Computed values

Calculations on K4OSb2Sr2 (I4/mmm, #139) with DFT (r2SCAN) yield a magnetic moment per atom of 0.00 Bohr magnetons per atom.
Calculations on N3PTi (C2/m, #12) (temperature: 300, grain: 20) with Boltzmann equation in PET-MAD, on a structure that the potential relaxed and DFT didn't yield an average lattice thermal conductivity at 300 K for a grain size of 20 nm (BTE, machine-learning potential) of 7.52 W/m·K.
Calculations on Cs2AuC6 (P-3m1) (wavelength: 633, thickness: 10) with DFT-PBE yield a b* (yellowness/blueness) of -27, a chroma C* of 27, a planar-surface αs of 64 %, a visible light transmittance of a 10 nm thick film of 93 % and a hyperbolic bandwidth of 0.41 eV.
With r2SCAN+rVV10, we obtain for MgTe4Y2 (P2/m, #10) a calculated bandgap energy of 0.87 eV.
Calculations on AcCaN3 (Cm, #8) with DFT-PBEsol yield a volume of 16.2 Å³/atom.
With DFT (r2SCAN), we obtain for AlMgRh2 (Fm-3m, #225) a lowest principal value of ρe-ph at 300 K from the r2SCAN functional of 2.83 μΩ-cm, a maximum-to-minimum directional resistivity ratio from the r²SCAN functional of 1, an electrical resistivity due to phonon scattering at 77 K, calculated with Ziman's formula and the r2SCAN functional of 0.36 μΩ-cm, a r2SCAN phonon-limited TCR at 300 K of 0.38 % per K, a Drude mean free time of electrons at 300 K from the r2SCAN functional of 43.9 fs and a Drude plasma frequency calculated with r2SCAN of 6.28 eV.
With DFT (r2SCAN), we obtain for BiScO3 (R3m) a largest squared coupling factor of the longitudinal thickness mode of 23.5 %, a maximum longitudinal piezoelectric coefficient d33 of 31.3 pC/N, an e33,max of 2.23 C m⁻², a largest g33 over all crystal orientations of 151.1 mV m/N, a hydrostatic piezoelectric coefficient dh of 13.3 pC/N and a largest shear piezoelectric strain constant of 64.4 pC/N.
Calculations on COZr2 (R-3m, #166) with phonons alone in r2SCAN, at 300 K yield an electron MFP at 300 K from r²SCAN of 7.6 nm.
With r2SCAN+rVV10, we obtain for AgO3P (P21/c, #14) a volume of 12.8 Å³/atom. Measurements on AgO3P (P21/c) find a volume of 13.24 Å³/atom (293 K, diffraction).
With DFT (r2SCAN), we obtain for FeN (F-43m, #216) a formation energy of -0.15 eV atom⁻¹.
With r2SCAN+D4, we obtain for ZrCl (R-3m) a volume of 23.0 Å³/atom. When it is measured, the volume is 22.37 Å³/atom (diffraction).
With anisotropic Eliashberg theory in PBEsol, we obtain for C3NbTi2 (P63/mmc, #194) an anisotropic Eliashberg Tc of 12.5 K.
Calculations on B6O12RbTa (R-3, #148) (gap: G0W0) with the Bethe-Salpeter equation (on r2SCAN's bands) yield an Eb^BSE (lowest singlet exciton) of 2.111 eV, an energy separation from S1 to the first bright excitonic state of 0.000 meV, an energy of the first non-dark singlet exciton relative to the lowest singlet of 0.000 meV, a total oscillator strength f_tot of the first bright exciton of 0.21 per nm³, an oscillator strength f of the lowest-energy bright exciton, maximized over light polarization of 0.3 per nm³ and a singlet–triplet exchange splitting of the lowest exciton of 350.8 meV.
With r2SCAN+rVV10, we obtain for Ba3N3Tc (P63/m, #176) a calculated bandgap energy of 0.00 eV.
With DFT (r2SCAN), we obtain for FLaSe (P63/mmc, #194) (temperature: 300, carriers: holes, doping: 19) a valence-band deformation potential of 2.7 eV, an ε∞ (AMSET input) of 5.8, a static dielectric constant used in AMSET of 18.7, an effective polar phonon frequency in energy units of 31 meV and a P-wave modulus (AMSET input) of 146 GPa.
Calculations on CaLu2Po4 (Imma) with r2SCAN+rVV10 yield a magnetic moment per atom of 0.00 Bohr magnetons per atom.